DFT results

BeAlSiO4(OH) (space group P21/c) | GGA-PBEsol | bulk modulus K 147 GPa; vs experiment: bulk modulus 159 GPa (euclase, single crystal, isothermal, pressure derivative assumed 4, static compression)
CeRhAs (space group Pnma) | revPBE | bulk modulus K 98 GPa; vs experiment: bulk modulus 70 GPa (250 K, synchrotron powder XRD in a diamond anvil cell to 2.5 GPa)
α-Al<sub>2</sub>O<sub>3</sub> (space group R-3c) | HSEsol | bulk modulus K 266 GPa; vs experiment: bulk modulus 254 GPa (corundum, adiabatic)
BiCuOSe (space group P4/nmm) | revPBE | bulk modulus K 69 GPa; vs experiment: bulk modulus 83 GPa (powder, synchrotron XRD in diamond anvil cell)
szomolnokite (FeSO4·H2O) (space group C2/c) | PBE+U | bulk modulus K 45 GPa; vs experiment: bulk modulus 45 GPa (high-pressure diffraction)
V<sub>2</sub>AlC MAX phase (space group P6<sub>3</sub>/mmc) | SCAN | bulk modulus K 189 GPa; vs experiment: bulk modulus 201 GPa (MAX phase)
CdSb (space group Pbca) | optB88-vdW | bulk modulus K 41 GPa
scheelite CaWO<sub>4</sub>, on the r2SCAN structure | RPA | bulk modulus K 79 GPa; vs experiment: bulk modulus 77.28 GPa (tetragonal, 295 K, Hill average of measured adiabatic single-crystal elastic constants)